Calculations on MgO (space group Fm-3m) with LDA yield a volume of 9.0 Å³ per atom. In experiments on it, the volume is 9.34 Å³/atom (296 K, diffraction).
With r2SCAN, we obtain for Cd3Zn3SeTe5 (space group P3m1) a volume of 30.8 Å³ per atom.
With r2SCAN, we obtain for ScGa<sub>2</sub> (space group Cmcm) a volume of 18.3 Å³ per atom. Experimentally, ScGa2 (Imma) has a volume of 18.06 Å³/atom (diffraction).
With optB86b-vdW, we obtain for Y2PtZn (space group P4/mmm) a volume of 21.5 Å³ per atom.
Calculations on BaMgCu<sub>2</sub> (space group R3m) with r2SCAN yield a volume of 25.3 Å³ per atom.
Calculations on ordered Ga<sub>0.75</sub>Al<sub>0.25</sub>P<sub>0.5</sub>Sb<sub>0.5</sub> (space group R3m) with r2SCAN yield a volume of 24.6 Å³ per atom.
Calculations on LaCoAl5 (space group P4/mmm) (at 6 GPa) with PBEsol yield a volume of 17.1 Å³ per atom.
With r2SCAN, we obtain for AgCu<sub>2</sub>Ga (space group P-6m2) a volume of 14.0 Å³ per atom.
With HSE06, we obtain for AgCuHgGeTe<sub>4</sub> (space group I-4) a volume of 30.5 Å³ per atom.
With PBEsol, we obtain for ZnO (space group P3m1) a volume of 11.8 Å³ per atom. When ZnO (P63mc) is measured, the volume is 11.90 Å³/atom (293 K, diffraction).
With OFR2, we obtain for Zr2AuAg (space group Pmmm) a volume of 19.1 Å³ per atom.
Calculations on Y<sub>2</sub>CSe (space group R-3m) with SevenNet-l3i5 (machine-learned potential) yield a volume of 20.3 Å³ per atom.
With PET-OMAD-S (machine-learned potential), we obtain for platinum ditelluride (space group Fd-3m) a volume of 27.5 Å³ per atom. In the lab, PtTe2 (P-3m1) shows a volume of 24.43 Å³/atom (diffraction).
Calculations on Cs<sub>2</sub>K<sub>2</sub>OI<sub>2</sub> (space group I4/mmm) with LDA yield a volume of 36.5 Å³ per atom.
Calculations on Ag2GaAlS4 (space group I-4) with PBEsol yield a volume of 20.8 Å³ per atom.
Calculations on TaMo5 (space group P2/m) (-2% uniaxial strain along [100]) with EAM (force field) yield a volume of 15.8 Å³ per atom.
Calculations on Hg3ZnSTe3 (space group R3m) with mBEEF yield a volume of 31.0 Å³ per atom.
With HSEsol, we obtain for Si<sub>3</sub>CGe<sub>2</sub> (space group I-4m2) (-3.6% uniaxial strain along [110]) a volume of 16.5 Å³ per atom.
With PET-OMat-S (machine-learned potential), we obtain for ScZr<sub>2</sub>Zn<sub>6</sub> (space group P6/mmm) a volume of 17.5 Å³ per atom.
With PBEsol, we obtain for InSn<sub>7</sub> (space group I-42m) a volume of 26.8 Å³ per atom.
Calculations on MoCr<sub>7</sub> (space group I4/mmm) (+1% biaxial strain in the (001) plane) with SCAN+rVV10 yield a volume of 11.9 Å³ per atom.
With r2SCAN, we obtain for Na<sub>2</sub>HgSiS<sub>4</sub> (space group I-42m) a volume of 24.3 Å³ per atom.
With PBEsol, we obtain for CdAlSbSe (space group R3m) (-3% biaxial strain in the (0001) plane) a volume of 27.4 Å³ per atom.
With rVV10, we obtain for fluorine (space group R-3m) (remark: doubtful: two programs disagree under rVV10) a volume of 14.2 Å³ per atom.
Calculations on Ba<sub>2</sub>Bi<sub>3</sub> (space group Immm) (+2% biaxial strain in the (001) plane) with HSE06 yield a volume of 40.2 Å³ per atom. Measurements on unstrained Ba2Bi3 (Immm) find a volume of 38.43 Å³/atom (293 K, diffraction).
Calculations on TaCoNi<sub>2</sub> (space group Fmmm) with HSE12s yield a volume of 11.8 Å³ per atom.
Calculations on ordered HgSi<sub>0.75</sub>Ge<sub>0.25</sub>Se (space group Cm) with r2SCAN yield a volume of 26.2 Å³ per atom.
With r2SCAN, we obtain for TiCuAl (space group P6<sub>3</sub>/mmc) a volume of 14.5 Å³ per atom.
With PET-MAD-S 1.6+D3(BJ) (machine-learned potential), we obtain for indium monosulfide (space group Pnnm) (+0.8% biaxial strain in the (001) plane) a volume of 24.2 Å³ per atom. Experiment gives unstrained InS (Pnnm) a volume of 23.29 Å³/atom (diffraction).
Calculations on NbSn<sub>3</sub>S<sub>8</sub> (space group P-3m1) with optPBE-vdW yield a volume of 23.8 Å³ per atom.
With HSE06, we obtain for NbO-type molybdenum mononitride a volume of 11.2 Å³ per atom. Experiment gives MoN (P63mc) a volume of 10.01 Å³/atom (diffraction).
With LDA, we obtain for Cd<sub>4</sub>Hg<sub>2</sub>S<sub>4</sub>TeSe (space group P1) (+1.5% biaxial strain in the (001) plane) a volume of 26.8 Å³ per atom.